{"formula": "Hf1 Se6 Sn1 Zr1", "case": "freestanding sheet", "xc": "DFT (LDA)", "ionization energy [eV]": 5.9}
{"formula": "Be4 Cd1 Se5", "sg": "I-4m2", "xc": "DFT-PBEsol", "lowest optical phonon at the zone centre (negative if imaginary) [cm⁻¹]": 48.36}
{"formula": "cubic BAs", "sg": "F-43m", "xc": "rev-vdW-DF2", "theoretical smallest direct gap [eV]": 3.261, "lab value": "smallest direct gap 4.12 eV (298 K, ellipsometry)"}
{"formula": "Bi1 Se4 Ta1", "sg": "Cmmm", "xc": "AM05", "density of states within about 0.2 eV of the Fermi level [states/eV per atom]": 0.231}
{"formula": "Hf2 Pt1 Si4 W1", "sg": "Pm", "xc": "DFT-PBE", "density [g/cm³]": 10.76, "mean distance to the nearest neighbour [Å]": 2.518, "lattice constant a [Å]": 5.201, "lattice constant b [Å]": 3.701, "lattice constant c [Å]": 6.923, "β of the conventional cell [°]": 100.8}
{"formula": "ordered AlP0.5As0.5", "sg": "Cm", "xc": "PET-OMat-S (machine-learned potential)", "lowest optical phonon at the zone centre (negative if imaginary) [cm⁻¹]": 74.26}
{"formula": "Ba2 Fe1 Nb1 O6", "sg": "Amm2", "case": "treated as non-magnetic", "xc": "DFT (r2SCAN)", "remark": "doubtful", "density of states within about 0.4 eV of the Fermi level [states/eV per atom]": 0.419}
{"formula": "Cs2CuCrO4", "sg": "Cmc21", "xc": "PBE+U", "lattice constant a [Å]": 6.098, "lattice constant b [Å]": 12.72, "lattice constant c [Å]": 8.295}
{"formula": "ordered Sn0.25Ge0.75", "sg": "P3m1", "case": "+1.5% shear, axes [1-100] and [11-20]", "xc": "DFT-PBEsol", "mean distance to the nearest neighbour [Å]": 2.520, "shortest distance from Sn to its first shell of neighbours [Å]": 2.592, "longest distance from Sn to its first shell of neighbours [Å]": 2.662}
{"formula": "As1 B3 In3 N5", "sg": "P3m1", "xc": "PET-OMAD-S (machine-learned potential)", "volume [Å³/atom]": 12}
{"formula": "C1 Mo1 N2 Ti2", "sg": "P3m1", "xc": "PET-OMAD-S (machine-learned potential)", "lowest optical phonon at the zone centre (negative if imaginary) [cm⁻¹]": 126.3}
{"formula": "Sb2 Se5 Sn2", "sg": "Cm", "case": "+2.4% isotropic strain within the (001) plane", "xc": "DFT-PBEsol", "volume [Å³/atom]": 28}
{"formula": "ZnAl2O4 spinel", "case": "+1.2% isotropic strain within the (001) plane", "xc": "rSCAN", "remark": "doubtful", "hole mass (harmonic mean over directions) [m_e]": 0.943}
{"formula": "ordered Mg0.375Zn0.625O", "sg": "P3m1", "case": "ε_biax = +2% in the (11-20) plane, all other strains zero", "xc": "DFT-PBEsol", "hole mass (harmonic mean over directions) [m_e]": 0.732, "energy relative to the unstrained cell [meV/atom]": 7.992, "mean in-plane stress, positive in tension [GPa]": 5.500}
{"formula": "O5 Ta2", "sg": "Cmmm", "xc": "DFT-PBE", "volume [Å³/atom]": 14, "lab value": "O5 Ta2 (Pmmm): volume 12.73 Å³/atom (diffraction)"}
{"formula": "cubic LaH2", "case": "initially I4/mmm", "xc": "PET-OMat-S (machine-learned potential)", "volume [Å³/atom]": 15, "lab value": "volume 15.17 Å³/atom (diffraction)"}
{"formula": "Br6 K2 Se1", "sg": "Fm-3m", "case": "+0.5% uniaxial strain parallel to [110]", "xc": "DFT (r2SCAN)", "theoretical band gap [eV]": 1.9}
{"formula": "Ba2 Mo1 O6 Zr1", "sg": "Fm-3m", "case": "-1.2% uniaxial strain parallel to [111]", "xc": "DFT (LDA)", "remark": "doubtful", "largest spin moment on one atom [μB]": 0.001}
{"formula": "ordered CuIn0.5Al1.5", "sg": "Fmm2", "xc": "AM05", "density of states within about 0.2 eV of the Fermi level [states/eV per atom]": 0.341}
{"formula": "F1 O2 Ta1", "sg": "P42/mmc", "case": "+1.5% isotropic strain within the (001) plane", "xc": "SCAN", "theoretical smallest direct gap [eV]": 2.722, "lab value": "unstrained F1 O2 Ta1 (Pm-3m): optical gap 4.1 eV (powder, diffuse reflectance)"}
{"formula": "C1 Nb2 Si1", "sg": "Pmmn", "xc": "DFT-PBE", "volume [Å³/atom]": 14}
{"formula": "CoNiCuAl", "sg": "I-4m2", "xc": "DFT-PBE", "net magnetic moment [μB/atom]": 0.2}
{"formula": "Hf2 Nb1 O8 Zr1", "sg": "P-4m2", "case": "-1% isotropic strain within the (110) plane", "xc": "DFT-PBEsol", "energy relative to the unstrained cell [meV/atom]": 3.220, "mean in-plane stress, positive in tension [GPa]": -4.519}
{"formula": "Ag1 F4 Na2", "sg": "Cmmm", "xc": "DFT-PBEsol", "formation energy [eV/atom]": -2.1}
{"formula": "Mg4 S1 Se2 Te1", "sg": "Cm", "xc": "DFT (r2SCAN)", "remark": "doubtful", "hole mass (harmonic mean over directions) [m_e]": 0.687}
{"formula": "Ge2 Si2 Ta1 V1", "sg": "C2", "xc": "vdW-DF-cx", "formation energy [eV/atom]": -0.3}
{"formula": "Al4 Ga1 In1 N6", "sg": "Cm", "case": "-1.5% uniaxial strain parallel to [010]", "xc": "DFT-PBEsol", "remark": "doubtful", "hole mass (harmonic mean over directions) [m_e]": 0.818}
{"formula": "Ag1 Zr1", "sg": "P4/mmm", "xc": "optB88-vdW", "density of states within about 0.2 eV of the Fermi level [states/eV per atom]": 0.940, "mean Fermi velocity [10⁵ m/s]": 5.332}
{"formula": "Hg2 Pb1 Se1 Te2", "sg": "Imm2", "xc": "DFT (r2SCAN)", "volume [Å³/atom]": 37}
{"formula": "Mo2 N4 W1 Zr1", "sg": "P2/m", "case": "ε_biax = +2% in the (010) plane, all other strains zero", "xc": "DFT-PBE", "density of states within about 0.2 eV of the Fermi level [states/eV per atom]": 0.491, "energy relative to the unstrained cell [meV/atom]": 20.82, "mean in-plane stress, positive in tension [GPa]": 14.63}
{"formula": "Ni1 Si2 Ti1", "sg": "P4/mmm", "case": "+3% isotropic strain within the (001) plane", "xc": "DFT (LDA)", "density of states within about 0.2 eV of the Fermi level [states/eV per atom]": 0.460, "energy relative to the unstrained cell [meV/atom]": 18.67, "mean in-plane stress, positive in tension [GPa]": 7.737}
{"formula": "wurtzite BeTe", "sg": "P63mc", "xc": "GFN1-xTB (tight binding)", "volume [Å³/atom]": 21}